Simulation summary

We ran DFT-LDA on the monoclinic sodium mercury germanide NaHgGe(010) surface (space group P21/c, No. 14) and found that its vacuum work function is 3.8 eV. We ran r²SCAN+U on triclinic barium magnesium nickel fluoride Ba8MgNi7F32 (space group P1, No. 1) (remark: the magnetic order is undecided) and found that its largest local moment is 1.73 μB, its saturation magnetisation μ_0M_s is 0.03 T and its energy by which FM order is favored over the best competing order is -25 meV per magnetic atom. When the tetragonal copper beryllium gallium telluride CuBe2GaTe4(110) surface (space group I-42m, No. 121) is calculated with DFT (r2SCAN), the γ_surf is 0.4 J/m². When orthorhombic lithium aluminum selenide (space group Pna21, No. 33) is calculated with hybrid DFT (HSE06), the calculated minimum direct energy gap is 4.18 eV, the calculated fundamental gap including spin–orbit effects is 4.05 eV, the density ρ is 3.41 g/cm3 and the signed distance to the hull of all other phases (positive above) is -90 meV/atom. Experimentally, it has a band gap of 3.6 eV (powder, optical band gap). We ran DFT (r2SCAN) on the (041) surface of SrCaInN (space group Cmcm) and found that its vacuum work function is 3.0 eV. We ran DFT (r2SCAN) on orthorhombic CdAlSbS (space group Pca21, No. 29) and found that its V/N is 27 Å³ per atom. When a neutral Cu vacancy in Cu3AlS4 (space group P-43m) is calculated with DFT (r2SCAN), the net magnetic moment of the vacancy supercell relative to the pristine supercell is 0.00 μB. We ran DFT (r2SCAN) on the (011) face of orthorhombic Ca2Pd3 intermetallic (space group Immm, No. 71) and found that its vacuum work function is 2.9 eV. We ran DFT (r2SCAN) on orthorhombic lead titanium oxide PbTi2O6 (space group Pbcn, No. 60) and found that its self-trapped hole (STH) binding energy is 0.35 eV, its energy of the self-trapped hole level above the valence band maximum is 1.21 eV and its depth of the self-trapped hole level on O is 1.21 eV. We ran r²SCAN+rVV10 on tetragonal Sc5SbTe4 (space group I4/m, No. 87) (remark: 80% if the elements aren't told apart) and found that its percentage of total facet area from the dominant form in the equilibrium morphology is 46 %. We ran hybrid DFT (HSE06) on rhombohedral Mg2GaSbO6 (space group R3, No. 146) and found that its calculated minimum direct energy gap is 5.25 eV. When tetragonal ordered Cd0.25Zn0.75S (space group I-42m, No. 121) is calculated with hybrid DFT (HSE06), the calculated minimum direct energy gap is 2.89 eV, the calculated fundamental gap including spin–orbit effects is 2.86 eV, the density ρ is 4.28 g/cm3 and the signed distance to the hull of all other phases (positive above) is 10 meV/atom. As measured, Cd0.25Zn0.75S (alloy, P63mc) has a band gap of 3.2 eV (film, optical absorption). We ran DFT (r2SCAN) on hexagonal Th7Os3 intermetallic (space group P63mc, No. 186) and found that its bulk modulus B is 81 GPa. We ran DFT (r2SCAN) on tetragonal terbium ruthenium aluminum silicide Tb2RuAl4Si2 (space group I4/mmm, No. 139) and found that its bulk modulus B is 98 GPa. When the orthorhombic barium zinc selenide Ba2ZnSe3(001) surface (space group Pnma, No. 62) is calculated with r²SCAN+rVV10, the γ_surf is 0.6 J/m². We ran r²SCAN+rVV10 on monoclinic TeSe4 (space group Cc, No. 9) and found that its V/N is 32 Å³ per atom.